rock-salt ZrC (Fm-3m) by optB88-vdW → atomic volume 13.0 Å³ per atom [experiment: volume = 12.98 Å³/atom (298 K, diffraction)]
TiTaAl2 (Pmmm) by PET-OMat-S (machine-learned potential) → atomic volume 16.5 Å³ per atom
TiZrN2 (P-6m2) by DFT-PBEsol → atomic volume 10.6 Å³ per atom
Al2GaN3 (Immm) by DFT (r2SCAN) → atomic volume 8.6 Å³ per atom
Zr2RuC (P63/mmc) by DFT-PBEsol → atomic volume 15.2 Å³ per atom
Lu (P63/mmc) by PET-MAD-S 1.6 (machine-learned potential) → atomic volume 28.1 Å³ per atom [experiment: volume = 29.69 Å³/atom (diffraction)]
CuAu-type InGaP2, (001) in-plane biaxial strain of -1.5% by rev-vdW-DF2 → atomic volume 22.8 Å³ per atom
Ga3P2Sb (Imm2) by PET-OMat-S (machine-learned potential) → atomic volume 23.6 Å³ per atom